First-principles data

1. tetragonal yttrium tantalate (space group P-4m2): MACE-MPA-0 (machine-learned potential) volume 11.7 Å³/atom; vs experimental value: YTaO4 (P2/c): volume = 12.22 Å³/atom (diffraction)
2. Ru4Pt (space group P-3m1), -2% biaxial strain in the (0001) plane: DFT (PBE) volume 13.8 Å³/atom
3. Ni4BiB3O10 (space group Cm): PBE+U volume 10.6 Å³/atom
4. trigonal Zn6S2Se3Te (space group P3m1): DFT (PBEsol) volume 22.1 Å³/atom
5. CuAu-type In0.5Ga0.5As, +0.75% (001) biaxial strain: r2SCAN meta-GGA volume 25.7 Å³/atom
6. AuCo4In3 (space group P-6m2): DFT (PBEsol) volume 16.3 Å³/atom
7. orthorhombic TaMo2 (space group Fmmm), +0.75% (001) biaxial strain: DFT (PBE) volume 16.7 Å³/atom
8. HfSiC2 (space group P3m1), P3m1 order with 12% unlike pairs: DFT (PBE) volume 13.2 Å³/atom